compound & space group & case & theory & remark & ω_max(Γ) [1/cm] & experimental value \\
\hline
YCuOS & P4/nmm & at 5 GPa & PET-OMat-S (machine-learned potential) & without LO-TO splitting & 554 & - \\
BaPbW2O8 & I-4m2 & - & N12 & without LO-TO splitting & 961 & - \\
InCuNiTi & F-43m & - & r2SCAN & without LO-TO splitting & 227 & - \\
InNaTe₂ & I-42d & - & PET-OMat-S (machine-learned potential) & without LO-TO splitting & 159 & - \\
Ni₅Ta & Cmmm & - & MACE-MPA-0 (machine-learned potential) & without LO-TO splitting & 248 & - \\
PdSr₃Ba & Pm-3m & - & AM05 & without LO-TO splitting & 146 & - \\
MnAl & P4/mmm & - & r2SCAN & doubtful; without LO-TO splitting & 311 & - \\
Sn2Si2CGe3 & Amm2 & at 4 GPa & r2SCAN & without LO-TO splitting & 548 & - \\
HfNi4 & I4/m & on the lattice of TaNi4 & PBEsol & without LO-TO splitting & 274 & - \\
GaCa₂IO₆ & R3 & - & HSE06 & without LO-TO splitting & 751 & - \\
Cs2Hg3Zr2S8 & P-1 & - & HSE06 & without LO-TO splitting & 388 & - \\
hexagonal perovskite Ta₄Ba₅O₁₅ & - & - & PBEsol & without LO-TO splitting & 850 & - \\
silver fluoride & P6₃/mmc & +1.2% biaxial strain in the (0001) plane & PBEsol & without LO-TO splitting & 323 & - \\
PbZrO₄ & Cmmm & - & PBEsol & without LO-TO splitting & 691 & - \\
MgBe₃SeTe₃ & R3m & -1.6% uniaxial strain along [0001] & PBEsol & without LO-TO splitting & 546 & - \\
nickel tungstate & P2/c & -2% biaxial strain in the (001) plane & HSE06 & not the ground state; without LO-TO splitting & 933 & unstrained NiWO4 (wolframite, monoclinic, P2/c): highest zone-centre phonon 891 cm⁻¹ (powder, Raman) \\